At the revTPSS level, tungsten molybdenum oxide (WMoO6) (P2_1/m) (ordering with P21/m symmetry, 0% of pairs unlike) shows a calculated band-gap energy of 1.15 eV.
At the r²SCAN level, PtCu2Al3 intermetallic (Fmm2) (3 GPa) shows a calculated band-gap energy of 0.00 eV.
According to mBJ, tungsten molybdenum selenide (W3MoSe8) (Pmm2) (biaxial ε∥ = +3%, (010) plane) has a calculated band-gap energy of 0.77 eV.
When Ca (fcc, Fm-3m) at ambient pressure is measured, the band gap is 0 eV (a metal, no gap). At the LDA level, fcc calcium (2 GPa) shows a calculated band-gap energy of 0.00 eV.
At the HSE06@PBE level, Al4SeS3 (P3m1) (lattice fixed to that of Ga4SeS3) shows a calculated band-gap energy of 1.81 eV.
According to GGA-PBEsol, indium scandium nitride (InSc3N4) (I4/mmm) (lattice fixed to that of YSc3N4) has a calculated band-gap energy of 0.64 eV.
According to GLLB-SC, hafnium zirconium oxide (HfZr3O8) (Pmm2) (biaxial ε∥ = +2.4%, (100) plane) has a calculated band-gap energy of 7.25 eV.
At the HSE06 level, PbHgSeTe (P6_3mc) (biaxial ε∥ = +0.8%, (0001) plane) shows a calculated band-gap energy of 0.85 eV.
At the optB86b-vdW level, GeSb2S4 (I-4m2) (0.5 GPa) shows a calculated band-gap energy of 0.00 eV.
According to HSE06@PBE, gold aluminum chloride (AuAlCl4) (C2/m) (1 GPa) has a calculated band-gap energy of 2.74 eV.
In experiments on Mg0.5Zn0.5O (alloy), the band gap is 4.5 eV (film). According to GW (G0W0 from PBE), MgZnO2 (P3m1) (at 10 GPa) has a calculated band-gap energy of 3.68 eV.
At the PBE0@PBE level, Mg6TeSO12 (R-3) shows a calculated band-gap energy of 5.71 eV.
According to HSEsol, ZrTe2 (zirconium ditelluride) (Pa-3) has a calculated band-gap energy of 0.00 eV.
At the GGA-PBEsol level, titanium cobalt germanide (TiCoGe) (P-62m) (biaxial ε∥ = -0.75%, (0001) plane) shows a calculated band-gap energy of 0.00 eV.
According to HSEsol, titanium tin oxide (TiSn3O8) (Immm) has a calculated band-gap energy of 3.32 eV.
At the GGA-PBE level, LaRu3Pb2 intermetallic (P6/mmm) (6 GPa) shows a calculated band-gap energy of 0.00 eV.
At the GGA-PBEsol level, tin silicide (SnSi3) (P3m1) (1.5 GPa) shows a calculated band-gap energy of 0.00 eV.
At the GGA-PBE level, a nanosheet of niobium tungsten sulfide (NbWS4) (in-plane uniaxial ε = +1%, ⊥ shortest lattice translation) shows a calculated band-gap energy of 0.00 eV.
According to WC, indium gallium phosphide (In2GaP3) (P3m1) (biaxial ε∥ = +1.5%, (0001) plane) has a calculated band-gap energy of 0.42 eV.
As measured, LiInO2 (I41/amd) has an optical gap of 4.0 eV (from a Tauc plot, at an unstated temperature, by diffuse reflectance, on a powder). According to HSE06@PBE, LiInO2 (lithium indium oxide) (I4_1/amd) (biaxial ε∥ = +2.4%, (100) plane) has a calculated band-gap energy of 3.15 eV.
At the GGA-PBEsol level, gallium aluminum phosphide (Ga2AlP3) (Imm2) shows a calculated band-gap energy of 1.55 eV.
According to GW (G0W0 from PBE), aluminum gallium nitride (AlGaN2) (P3m1) has a calculated band-gap energy of 4.06 eV.
Experimentally, unstrained SiO2 (quartz, P3121) has a band gap of 9.0 eV (approximate). According to r²SCAN, α-quartz SiO2 (P3221) (+0.5% biaxial strain in the (0001) plane) has a calculated band-gap energy of 6.45 eV.
According to GGA-PBE, tin zinc telluride (SnZn3Te4) (P4/mmm) (2 GPa) has a calculated band-gap energy of 0.00 eV.
At the GGA-PBEsol level, GeSi3 (R3m) (+0.75% biaxial strain in the (0001) plane) shows a calculated band-gap energy of 0.41 eV.
Measurements on CdF2 (Fm-3m) find a band gap of 8.0 eV (approximate). At the PBE+U level, fluorite cadmium fluoride shows a calculated band-gap energy of 2.90 eV.
At the r²SCAN level, tantalum iridium silicide (TaIrSi) (Pnma) shows a calculated band-gap energy of 0.00 eV.
Experimentally, unstrained Na2PdC2 (P-3m1) has a smallest direct gap of 2.09 eV (powder, diffuse reflectance). According to WC, sodium palladium carbide (Na2PdC2) (P-3m1) ((0001) plane strained biaxially by +2.4%, remaining dimensions unchanged) has a calculated band-gap energy of 0.79 eV.
According to PBE0, MgCdSn2O6 (Cm) (-3% uniaxial strain along [100]) has a calculated band-gap energy of 3.46 eV.
According to HSE06@PBE, calcium cadmium mercury sulfide (CaCdHg6S8) (P-42m) (4 GPa) has a calculated band-gap energy of 1.15 eV.
When unstrained In2Ge2O7 (C2/m) is measured, the band gap is 4.43 eV. According to GGA-PBE, thortveitite-type indium germanate (-0.5% uniaxial strain parallel to [001]) has a calculated band-gap energy of 1.99 eV.
According to SCAN, hafnium zirconium nitride (Hf3ZrN2) (Amm2) (biaxial ε∥ = +1.5%, (100) plane) has a calculated band-gap energy of 0.00 eV.